{"formula": "In6P4SbAs", "sg": "Cm", "xc": "TASK", "direction-averaged hole mass mh (harmonic mean) [m₀]": 0.166}
{"formula": "Cd2TiO4", "sg": "C2/m", "xc": "MACE-MPA-0+D3(BJ) (machine-learned potential)", "atomic volume [A^3/atom]": 12.1}
{"formula": "ordered Ba0.5Sr0.5Zn2O3", "sg": "C2/m", "xc": "PBEsol", "atomic volume [A^3/atom]": 12.7}
{"formula": "CrFe2ScN", "sg": "P4/mmm", "xc": "LDA", "DOS within ~0.4 eV of EF [states/eV per atom]": 1.037, "largest single-site spin moment (m_max) [Bohr magnetons]": 1.353}
{"formula": "Nb3Au2", "sg": "I4/mmm", "case": "-2.4% (001) biaxial strain", "xc": "PBEsol", "lowest q = 0 optical phonon frequency ν_opt (minus sign if imaginary) [cm-1]": 97.39}
{"formula": "scandium antimonide", "sg": "P63/mmc", "case": "at a pressure of 0.5 GPa", "xc": "HSEsol", "DOS within ~0.2 eV of EF [states/eV per atom]": 0.152, "average electron speed at the Fermi level [10⁵ m/s]": 5.827}
{"formula": "K2SnSe3", "sg": "P-1", "case": "-1% (001) biaxial strain", "xc": "PBEsol", "remark": "without LO-TO splitting", "highest-frequency Γ mode without LO–TO splitting [cm-1]": 261}
{"formula": "MgTlSb", "sg": "P4/nmm", "xc": "GLLB-SC", "CBM effective mass [m₀]": 0.23}
{"formula": "delafossite silver aluminate", "sg": "R-3m", "case": "-1.5% [1-100] uniaxial strain", "expt.": "unstrained AgAlO2 (3-layer polytype, R-3m): band gap = 3.2 eV (powder, diffuse reflectance)", "xc": "SOGGA11-X", "calculated energy band gap [eV]": 4.91}
{"formula": "In2Al5As4Bi3", "sg": "R3m", "xc": "r²SCAN", "atomic volume [A^3/atom]": 28.2}
{"formula": "In3GaN3Sb", "sg": "Pmm2", "xc": "HSE06", "Debye temperature derived from elastic moduli [K]": 290.9}
{"formula": "La2ZnSi", "sg": "Fm-3m", "case": "in the La2AgSi lattice", "xc": "PBEsol", "λe-ph": 0.502, "mean free path le of conduction electrons at 300 K [nm]": 5.278}